Ba3Bi4O12 [Im-3]; GGA-PBEsol; cell volume per atom: 16.4 Å^3/atom
RbCuTeS3 [P21/c]; r2SCAN+rVV10; cell volume per atom: 25.0 Å^3/atom
KBC5 [Amm2]; HSE; cell volume per atom: 12.7 Å^3/atom
CdHfN2 [R-3m]; r²SCAN; cell volume per atom: 12.7 Å^3/atom
Sc2VMoC4 [R-3m]; r²SCAN; cell volume per atom: 10.8 Å^3/atom
Ba2Hf2(O2)F10 [C2/m]; r2SCAN+rVV10; cell volume per atom: 14.1 Å^3/atom
CsPt9CuSiAs2 [Amm2]; r²SCAN; cell volume per atom: 18.3 Å^3/atom
CaAlSiO3N [Pnma]; r²SCAN; cell volume per atom: 9.3 Å^3/atom
Cs3WMoN5 [R3c]; HSE; cell volume per atom: 23.6 Å^3/atom
LiGaTi2O6 [C2/m]; r²SCAN; cell volume per atom: 11.1 Å^3/atom
PaHf [P4/mmm]; r²SCAN; cell volume per atom: 23.9 Å^3/atom
KCu4S3 [P4/mmm]; r²SCAN; cell volume per atom: 17.4 Å^3/atom
Sr5Cu2O8 [I4/mmm]; r2SCAN+U; cell volume per atom: 14.2 Å^3/atom
Li2SiN4S [I-4]; r²SCAN; cell volume per atom: 9.4 Å^3/atom
Cd2ZnAs6 [F222]; r2SCAN+rVV10; cell volume per atom: 23.6 Å^3/atom
AgZnPSe4 [I-4]; r2SCAN+rVV10; cell volume per atom: 24.9 Å^3/atom
Sr7LaTa6V2O24 [R32]; r²SCAN; cell volume per atom: 12.9 Å^3/atom
Cs4Zn7Ga3Sb13 [R3c]; r²SCAN; cell volume per atom: 30.0 Å^3/atom
Tl2SrSb4Si4O20 [Pc]; r2SCAN+rVV10; cell volume per atom: 14.3 Å^3/atom
YIrGe [Pnma]; r²SCAN; cell volume per atom: 18.7 Å^3/atom
La6MgIn [P4/mmm]; r²SCAN; cell volume per atom: 35.3 Å^3/atom
Sc3MgB8 [P6/mmm]; r²SCAN; cell volume per atom: 9.9 Å^3/atom
Fe5Co24 [I-43m]; r²SCAN; cell volume per atom: 11.0 Å^3/atom
MgP4 (magnesium tetraphosphide) [C2/c]; r2SCAN+rVV10; cell volume per atom: 19.4 Å^3/atom; vs observed: MgP4 (P21/c): volume = 19.46 Å³/atom (diffraction)